Computed values

Crystal & Symmetry & Case & measured & Theory & Remark & Result \\
\hline
Mo₆InSi & P4/mmm, No. 123 & - & - & BLYP & doubtful: it includes the strain energy of another functional's geometry & ΔE_f 0.3 eV atom⁻¹ \\
Ga2Hf2O7 & C2/m & - & - & v2-sregTM & - & calculated E_g 2.9 eV \\
Co₈Ge & I4/mmm, No. 139 & - & - & r2SCAN meta-GGA & - & calculated E_g 0.0 eV \\
ordered TlGaSe₀.₅Te₁.₅ & Fmm2, No. 42 & - & - & PET-MAD-S 1.6 (machine-learned potential) & - & ΔE_f -0.5 eV atom⁻¹ \\
C₂₀H₁₆Br₂ & P1̄, No. 2 & - & - & HISS & - & calculated direct band gap 4.648 eV; hole conductivity effective mass (directional harmonic mean) 5.791 m0 \\
Nb3VCr2Co2 & Cmcm & - & - & PET-OMat-S (machine-learned potential) & - & Voigt–Reuss–Hill shear modulus 53.03 GPa; Young's modulus (Voigt–Reuss–Hill average) 145.3 GPa; max. Γ phonon freq. (computed cell) 303.3 cm^-1; total-energy difference E − E(ordered I4mm) -0.834 meV atom⁻¹; VRH Poisson's ratio 0.370; longitudinal sound speed in the polycrystalline material 5.612 km/s \\
Ta5Ru & Cmmm & - & - & r2SCAN meta-GGA & - & longest center-to-vertex distance in the Ta coordination polyhedron 3.332 Å \\
VMnFeMg & F-43m & - & - & r2SCAN meta-GGA & doubtful & density of electronic states g(E) within roughly 0.2 eV on either side of the Fermi level 0.482 states/eV per atom; avg. Fermi velocity v_F 4.237 10⁵ m/s; spin polarization around the Fermi energy 16.77 %; largest local spin magnetic moment μ_spin 3.587 Bohr magnetons \\
Mn₃Pb & P6₃/mmc, No. 194 & 2 GPa & - & DFT (PBEsol) & - & elastic stiffness constant C13 102.9 GPa; elastic stiffness constant C33 285.1 GPa; elastic stiffness constant C44 62.39 GPa; largest local spin magnetic moment μ_spin 1.585 Bohr magnetons; VRH Poisson's ratio 0.312; longitudinal sound speed in the polycrystalline material 4.506 km/s \\
ordered PtIn₀.₇₅Al₀.₂₅ & I4/mmm, No. 139 & - & - & PET-OMAD-S (machine-learned potential) & - & average volume per atom 17 A^3/atom \\
BaLa2O2 & I4/mmm & +3% biaxial strain in the (110) plane & - & optPBE-vdW & - & average volume per atom 36 A^3/atom \\
Sr₂WAgO₆ & C2/m, No. 12 & +2.4% [001] uniaxial strain & - & TM & - & density of electronic states g(E) within roughly 0.2 eV on either side of the Fermi level 0.307 states/eV per atom \\
YHf₂Co₃ & P4/mmm, No. 123 & - & - & MACE-MPA-0 (machine-learned potential) & - & ΔE_f -0.3 eV atom⁻¹ \\
MnFe₂Al & F4̄3m, No. 216 & - & MnFe2Al (Fm-3m): saturation moment per atom = 0.395 μB (magnetization) & LDA (VWN) & not the ground state & net spin moment 1.7 μB/atom \\
ordered Ba₀.₅Sr₀.₅IrRh₂In₄ & P2/m, No. 10 & - & - & HSE06 hybrid DFT & - & ΔE_f -0.5 eV atom⁻¹ \\
LuInCu2Te4 & P2/m & - & - & PET-OMat-S (machine-learned potential) & - & Voigt–Reuss–Hill shear modulus 17.34 GPa; Young's modulus (Voigt–Reuss–Hill average) 45.50 GPa; VRH Poisson's ratio 0.312; longitudinal sound speed in the polycrystalline material 3.029 km/s; shear sound speed (polycrystalline) 1.585 km/s; Debye temperature Θ_D from the average sound velocity 174.1 K \\
FrKAlAgCl₆ & F4̄3m, No. 216 & - & - & r2SCAN meta-GGA & - & ΔE_f -1.7 eV atom⁻¹ \\
C₃Si & Pmma, No. 51 & ε_biax = +1.5% in the (001) plane & - & r2SCAN-L & - & average volume per atom 8 A^3/atom \\
ruthenium(III) iodide & C2/m, No. 12 & - & - & r2SCAN meta-GGA & - & density of electronic states g(E) within roughly 0.2 eV on either side of the Fermi level 0.777 states/eV per atom; spin polarization around the Fermi energy -86.12 %; largest local spin magnetic moment μ_spin 0.652 Bohr magnetons \\
Re2SSe3 & P3m1 & - & - & rev-vdW-DF2 & doubtful: it relaxed to a cell whose proportions differ from the given one's by over 8% & elastic stiffness constant C33 60.34 GPa; elastic stiffness constant C44 16.69 GPa; VRH Poisson's ratio 0.264 \\
Ti2BN & Cmcm & - & - & PET-OMat-S (machine-learned potential) & - & average volume per atom 10 A^3/atom \\
KFeSe₂ & C2/c, No. 15 & ε_biax = -1.5% in the (001) plane & unstrained KFeSe2 (C2/c): ordered moment = 3 μB (powder, for Fe, neutron diffraction) & DFT (PBEsol) & - & largest local spin magnetic moment μ_spin 2.675 Bohr magnetons; total energy per atom referenced to zero strain 1.650 meV atom⁻¹; average in-plane stress (σ_xx + σ_yy)/2 (tensile > 0) -0.639 GPa \\
ZrTi₂SnTe₈ & P2, No. 3 & - & - & r2SCAN+D3(BJ) & - & density of electronic states g(E) within roughly 0.4 eV on either side of the Fermi level 0.400 states/eV per atom \\
Cu₂CdGeSe₂Te₂ & Fmm2, No. 42 & - & - & PET-OMAD-S (machine-learned potential) & without LO-TO splitting & maximum zone-center phonon frequency (no LO-TO splitting) 236 cm^-1 \\